Computed values

formula, symmetry, case, method, remark, result, measured
tetragonal NaZnBiSb (sodium zinc bismuth antimonide), "I4/mmm, No. 139", -, DFT-PBEsol, -, DOS within ~0.2 eV of EF 0.444 states/eV per atom, -
tetragonal SrCo4P3 (strontium cobalt phosphide), "P4/mmm, No. 123", -, MS-PBEl, -, DOS within ~0.2 eV of EF 0.390 states/eV per atom, -
Fe2In3, P-3m1, +1% biaxial strain in the (0001) plane, DFT-r2SCAN, -, DOS within ~0.2 eV of EF 0.339 states/eV per atom; spin polarization near EF -34.30 %; maximum local spin moment 2.748 Bohr magnetons; strain energy 2.195 meV/atom; mean in-plane stress σ∥ (positive = tensile) 1.781 GPa, -
gamma′-AlNi3, -, -, DFT (LDA), -, DOS within ~0.2 eV of EF 1.082 states/eV per atom; Fermi-surface average of vF 2.154 10⁵ m/s; spin polarization near EF -19.39 %; maximum local spin moment 0.170 Bohr magnetons, "ordered moment = 0.075 μB (cubic Cu3Au type (L1_2), for Ni, magnetisation)"
trigonal YScAu2Si2 (yttrium scandium gold silicide), "P3m1, No. 156", -, r2SCAN+rVV10, "doubtful: the average over energy may be far from the value at the Fermi level itself, and can even change the other way", DOS within ~0.2 eV of EF 0.467 states/eV per atom, -
CaScSb2, I4/mmm, +1.2% biaxial strain in the (001) plane, DFT-r2SCAN, -, DOS within ~0.2 eV of EF 0.679 states/eV per atom; strain energy 2.195 meV/atom; mean in-plane stress σ∥ (positive = tensile) 1.074 GPa, -
orthorhombic intermetallic Cr3Fe, "Cmcm, No. 63", -, DFT-r2SCAN, "doubtful: the cells may be in different spin or electronic states, so their differences needn't come from the stated change", DOS within ~0.2 eV of EF 0.739 states/eV per atom, -
Ge2Si, I4/mmm, -, TPSS, -, DOS within ~0.2 eV of EF 0.428 states/eV per atom; Fermi-surface average of vF 11.78 10⁵ m/s, -
monoclinic BaPd2As2 (barium palladium arsenide), "C2/m, No. 12", at p = 3 GPa, WC, doubtful, DOS within ~0.2 eV of EF 0.477 states/eV per atom, -
CrFe3Te4, P-43m, -, DFT-PBEsol, -, DOS within ~0.2 eV of EF 1.261 states/eV per atom; spin polarization near EF -55.18 %; maximum local spin moment 2.282 Bohr magnetons, -
tetragonal PtPd5As (platinum palladium arsenide), "P4/mmm, No. 123", "(001) biaxial strain, ε = -1.5%", DFT-r2SCAN, -, DOS within ~0.2 eV of EF 0.591 states/eV per atom; strain energy 5.120 meV/atom; mean in-plane stress σ∥ (positive = tensile) -3.400 GPa, -
rutile O2Ru, -, "(110) biaxial strain, ε = +0.5%", MS-B86bl, -, DOS within ~0.2 eV of EF 0.492 states/eV per atom; strain energy 0.876 meV/atom; mean in-plane stress σ∥ (positive = tensile) 3.184 GPa, -
Nb3W4Mo, P4/mmm, -, DFT-PBEsol, -, DOS within ~0.2 eV of EF 0.486 states/eV per atom; Voigt–Reuss–Hill shear modulus 111.8 GPa; Hill-averaged Young's modulus 293.9 GPa; single-crystal elastic constant C11 452.6 GPa; single-crystal elastic constant C12 173.4 GPa; single-crystal elastic constant C13 170.6 GPa, -
orthorhombic RbAg3Br6 (rubidium silver bromide), "Cmmm, No. 65", -, DFT-r2SCAN, -, DOS within ~0.2 eV of EF 0.368 states/eV per atom, -
hexagonal intermetallic CoNiSn, "P-62m, No. 189", -, AM05, -, DOS within ~0.2 eV of EF 1.079 states/eV per atom, -
orthorhombic ordered InP0.4Sb0.6, "Immm, No. 71", shear strain of +1.12% between the [100] and [001] directions, DFT-PBEsol, -, DOS within ~0.2 eV of EF 0.514 states/eV per atom; strain energy 0.357 meV/atom; tangential stress 0.405 GPa, -
HfFeCd4, F-43m, -, mBEEF, not the ground state, DOS within ~0.2 eV of EF 0.548 states/eV per atom; spin polarization near EF 1.65 %; maximum local spin moment 3.008 Bohr magnetons, -
tetragonal YSc2InN (yttrium scandium indium nitride), "P4/mmm, No. 123", -, OFR2, -, DOS within ~0.2 eV of EF 0.472 states/eV per atom, -
hexagonal intermetallic PdNi5, "P-62m, No. 189", -, PBEsol+SOC, -, DOS within ~0.2 eV of EF 1.968 states/eV per atom; maximum local spin moment 0.674 Bohr magnetons; maximum absolute site-resolved orbital moment m_orb 0.055 Bohr magnetons, -
tetragonal CuP2Si, "I-42d, No. 122", -2.4% uniaxial strain parallel to [100], DFT (LDA), -, DOS within ~0.2 eV of EF 0.520 states/eV per atom, -
Ti4TaCrC4, P3m1, -, DFT (LDA), -, DOS within ~0.2 eV of EF 0.542 states/eV per atom, -
tetragonal Sr2IrO4 (strontium iridium oxide), "I4/mmm, No. 139", -, DFT (LDA), -, DOS within ~0.2 eV of EF 0.498 states/eV per atom; maximum local spin moment 0.000 Bohr magnetons, "Sr2IrO4 (tetragonal layered perovskite, I41/acd): ordered moment = 0.36 μB (single crystal, for Ir, single-crystal neutron scattering)"
rhombohedral intermetallic Sc4PtNi2Al, "R-3m, No. 166", -, r2SCAN+SOC, -, DOS within ~0.2 eV of EF 0.624 states/eV per atom, -
FePd2Se2, Ibam, "-2.4% uniaxial strain along [010], other dimensions held", DFT-PBEsol, -, DOS within ~0.2 eV of EF 0.499 states/eV per atom; maximum local spin moment 0.000 Bohr magnetons; strain energy 6.583 meV/atom; tension-positive uniaxial stress -6.240 GPa, -